Calculated properties

1. RuZn [Pm-3m]: r²SCAN volume 14 Å³/atom
2. HfPtGe [P63mc]: r²SCAN transverse speed of sound in a polycrystal 2.116 km/s, elastic Debye temperature 271.1 K
3. VPtS3Se [Pm], on the lattice of SnPtS3Se: rev-vdW-DF2 (remark: doubtful: the cells may differ in a second way, such as a distortion that only some of them made, so their differences needn't come from the stated change) reflectance at 589 nm 40.44 %, refractive index at 589 nm 3.360, extinction coefficient at 589 nm 1.885
4. SrCuSeF [P4/nmm]: LC-ωPBE calculated smallest direct gap 7.426 eV; vs measured: SrCuSeF (P4/nmm): optical gap 2.8 eV (at an unstated temperature, by optical transmission, on a film)
5. Rh4Au2Ni5 [P-1]: r²SCAN calculated band gap 0.0 eV
6. BaLa2MgS5 [I4/mcm], -1% uniaxial strain along [110]: GGA-PBEsol hole mass (harmonic mean over directions) 0.687 m_e, energy relative to the unstrained cell 0.699 meV/atom, uniaxial stress, positive in tension -0.896 GPa
7. C6H17SbN2O5 [P-1], on the lattice of C6H17AsN2O5: PBEsol+D3(BJ) mean electron mass 1.24 m_e
8. Ni2CoPb [F-43m], on the lattice of Ni2CoSn: PBEsol+DMFT calculated band gap 0.0 eV
9. dehydroxylated pyrophyllite (Al2Si4O11): rev-vdW-DF2 energy of formation -3.0 eV/atom
10. SmBi2O4Cl [P4/mmm]: SOGGA density of states within about 0.2 eV of the Fermi level 0.752 states/eV per atom, spin polarisation near the Fermi level 99.28 %, largest spin moment on one atom 4.974 μB
11. LaIrCoSi2 [I-4m2]: SCAN (remark: doubtful: it includes the strain energy of another functional's geometry) energy of formation -0.9 eV/atom
12. NiAl2Se4 [C2/m]: SevenNet-l3i5 (machine-learned potential) (remark: not the ground state) shear modulus (Hill average) 20.39 GPa, Young's modulus (Hill average) 56.23 GPa, Poisson's ratio (Hill average) 0.379, longitudinal speed of sound in a polycrystal 4.437 km/s, transverse speed of sound in a polycrystal 1.961 km/s, elastic Debye temperature 246.2 K
13. FePt3Ni12 [P4/mmm], at 4 GPa: MACE-MPA-0 (machine-learned potential) volume 12 Å³/atom
14. FeCoSe3 [Cmc21]: GGA-PBEsol energy of formation -0.4 eV/atom
15. NbSnS2Se2 [P-3m1], +1% biaxial strain in the (0001) plane: v2-sregTM density of states within about 0.2 eV of the Fermi level 0.385 states/eV per atom
16. TaNi3 [Pmmn], +1% uniaxial strain along [100]: SevenNet-l3i5 (machine-learned potential) volume 12 Å³/atom; vs measured: unstrained TaNi3 (Pmmn): volume 12.34 Å³/atom (diffraction)
17. Na2LiCoH6 [P-3m1]: PBEsol+SOC mean electron mass 0.70 m_e
18. HgS [R3m], on the lattice of CdS: HSE calculated band gap 0.5 eV; vs measured: unstrained HgS (red HgS, P3121): band gap 2.1 eV
19. Al6GaP4As3 [R3m], +1.6% biaxial strain in the (0001) plane: HSE lattice constant a 3.993 Å, lattice constant c 66.84 Å, density 3.132 g/cm³, mean distance to the nearest neighbour 2.401 Å, shortest distance from As to its first shell of neighbours 2.448 Å, longest distance from As to its first shell of neighbours 2.456 Å
20. 1T-VSe2, at 1.5 GPa: GGA-PBEsol density of states within about 0.2 eV of the Fermi level 0.594 states/eV per atom, mean Fermi velocity 3.055 10⁵ m/s, spin polarisation near the Fermi level -1.49 %, largest spin moment on one atom 0.644 μB
21. NSe [P21/c]: r2SCAN+D3(BJ) calculated band gap 1.2 eV
22. V2SnO6 [C2/c]: r²SCAN density 5.159 g/cm³, mean distance to the nearest neighbour 1.774 Å, lattice constant a 16.24 Å, lattice constant b 4.621 Å, lattice constant c 5.441 Å, β of the conventional cell 93.05 °
23. Cu2InAlO4 [P2/m], +1% biaxial strain in the (100) plane: GGA-PBEsol mean electron mass 0.55 m_e
24. Ti5Sb [Cmmm]: GGA-PBEsol volume 17 Å³/atom